r²SCAN+rVV10 gives Ge2SiSe6 (space group C2/c, #15) a computed VBM–CBM gap of 1.69 eV. r²SCAN gives RbC4N5 (space group P21/c) a computed VBM–CBM gap of 4.15 eV. r²SCAN gives Pb5Nb3O12F (space group P6_3/m, #176) a computed VBM–CBM gap of 3.83 eV. r²SCAN+rVV10 gives Rb2Pb2Te3 (space group I2_13, #199) a computed VBM–CBM gap of 1.45 eV. HSE gives In3VO6 (space group Ia-3, #206) a computed VBM–CBM gap of 2.18 eV. HSE gives CdZn3S4 (space group P-43m, #215) a computed VBM–CBM gap of 2.95 eV. In experiments on Cd0.25Zn0.75S (alloy, P63mc), the band gap is 3.2 eV (film, optical absorption). r²SCAN predicts that Zr3Ni3C (space group Fd-3m, #227) has a computed VBM–CBM gap of 0.00 eV. HSE predicts that ramsdellite-type titania has a computed VBM–CBM gap of 4.17 eV. Experimentally, TiO2 (phase not stated) has a band gap of 3.2 eV (bulk). HSE gives La2MgCrO6 (space group P-1, #2) a computed VBM–CBM gap of 2.18 eV. r²SCAN+rVV10 gives YAl7Si16O40(O2)4 (space group P1, #1) a computed VBM–CBM gap of 3.62 eV. HSE gives Mg2Zn3SeS4 (space group I-4m2, #119) a computed VBM–CBM gap of 3.58 eV. HSE predicts that AgCuCdSiSe4 (space group Pc, #7) has a computed VBM–CBM gap of 1.50 eV. r²SCAN gives Hf3Cu4Si2 (space group P-62m, #189) a computed VBM–CBM gap of 0.00 eV. HSE gives Sb2SiSe4 (space group R-3m, #166) a computed VBM–CBM gap of 0.18 eV. HSE predicts that NiV9O15 (space group P-1, #2) has a computed VBM–CBM gap of 0.08 eV. r²SCAN gives EuGe2-type strontium digermanide a computed VBM–CBM gap of 0.00 eV. r²SCAN predicts that HfNb3C (space group Pnma) has a computed VBM–CBM gap of 0.00 eV. HSE gives Ca2PI (space group R-3m, #166) a computed VBM–CBM gap of 2.35 eV. HSE gives Sc3TaO7 (space group C222_1, #20) a computed VBM–CBM gap of 5.09 eV. HSE gives Na2Zn2S3 (space group P21/c) a computed VBM–CBM gap of 3.20 eV. When Na2Zn2S3 (C2/c) is measured, the band gap is 3.6 eV (powder, diffuse reflectance). HSE gives ScIn3S6 (space group R3) a computed VBM–CBM gap of 2.38 eV. HSE gives Tl2CdSnTe4 (space group I-42m, #121) a computed VBM–CBM gap of 1.04 eV. HSE gives zircon dysprosium vanadate (remark: 4f levels left out) a computed VBM–CBM gap of 4.49 eV. In experiments on it, the band gap is 3.65 eV (powder, diffuse reflectance). HSE predicts that Y2Te5O13 (space group P-1, #2) has a computed VBM–CBM gap of 4.36 eV.